DFT results

[r2SCAN] MgCd3Hg2Te6 (P3m1), Ag substituting for Cd (site 1 of 3), 1 in 9 (remark: doubtful): calculated largest energy gap near the Fermi level = 0.411 eV
[MS0] ordered PbSe₀.₅Te₀.₅ (P2/m) (remark: doubtful: the cells may differ in a second way, such as a distortion that only some of them made, so their differences needn't come from the stated change): calculated largest energy gap near the Fermi level = 0.544 eV; vs observed: PbSe0.5Te0.5 (alloy, Fm-3m): band gap 0.3 eV (300 K, optical gap)
[HSE06] CdBeSSe (P3m1): calculated largest energy gap near the Fermi level = 2.044 eV, calculated energy gap between occupied and unoccupied states = 2.044 eV
[HSE06] zirconium orthogermanate (C2/c), Sn substitutional on Zr, substitution level 1/4: calculated largest energy gap near the Fermi level = 4.679 eV, calculated energy gap between occupied and unoccupied states = 4.679 eV
[r2SCAN+rVV10] CdCuAgSiSe₄ (I-4): calculated largest energy gap near the Fermi level = 0.628 eV, calculated energy gap between occupied and unoccupied states = 0.628 eV
[HSE06] BiInO₄ (P2/c), Ga substitutional on In, substitution level 1/4: calculated largest energy gap near the Fermi level = 1.609 eV, calculated energy gap between occupied and unoccupied states = 1.041 eV
[r2SCAN] RbBrCl₂ (R-3m): calculated largest energy gap near the Fermi level = 2.599 eV, calculated energy gap between occupied and unoccupied states = 2.599 eV
[B1WC] Si₂CN₄ (Aea2), Pt substitutional on Si, 12.5% Pt substitution: calculated largest energy gap near the Fermi level = 1.635 eV, calculated energy gap between occupied and unoccupied states = 1.635 eV
[PBEsol] ordered ZnSe₀.₁₂₅Te₀.₈₇₅ (Pmm2): calculated largest energy gap near the Fermi level = 1.003 eV, calculated energy gap between occupied and unoccupied states = 1.003 eV
[HISS] CdCs₃Br₅ (I4/mcm): calculated largest energy gap near the Fermi level = 4.916 eV, calculated energy gap between occupied and unoccupied states = 4.916 eV
[HSE06] 6H-SiC (P63mc), Au substituting for Si (site 3 of 3), 1 in 24: calculated largest energy gap near the Fermi level = 0.961 eV, calculated energy gap between occupied and unoccupied states = 0.000 eV; vs observed: undoped SiC (6H, P63mc): band gap 2.86 eV (300 K)
[HSE06] dizinc titanate (P4₃22): calculated largest energy gap near the Fermi level = 4.139 eV, calculated energy gap between occupied and unoccupied states = 4.139 eV; vs observed: Zn2TiO4 (cubic inverse spinel, Fd-3m): optical gap 3.56 eV (direct Tauc plot, phase assigned within multiphase powder, diffuse reflectance Tauc plot)
[PBEsol] CsNa2H3 (Immm), neutral Cs vacancy, 30-atom cell: calculated largest energy gap near the Fermi level = 3.069 eV, calculated energy gap between occupied and unoccupied states = 0.000 eV
[HSE06] ilmenite-type zinc metagermanate, Fe substitutional on Ge, substitution level 1/8 (remark: doubtful: the run may have ended in a false, metastable or unconverged electronic or spin state): calculated largest energy gap near the Fermi level = 2.493 eV, calculated energy gap between occupied and unoccupied states = 0.000 eV
[PBEsol+D3(BJ)] Ga₈Te₄SeS₃ (Pm): calculated largest energy gap near the Fermi level = 0.548 eV, calculated energy gap between occupied and unoccupied states = 0.548 eV
[HSE06] TiZr₂GeO₈ (C2/m), neutral missing O atom (next to 1 Ge, 1 Ti and 1 Zr), supercell size: 36 atoms: calculated largest energy gap near the Fermi level = 2.275 eV, calculated energy gap between occupied and unoccupied states = 2.275 eV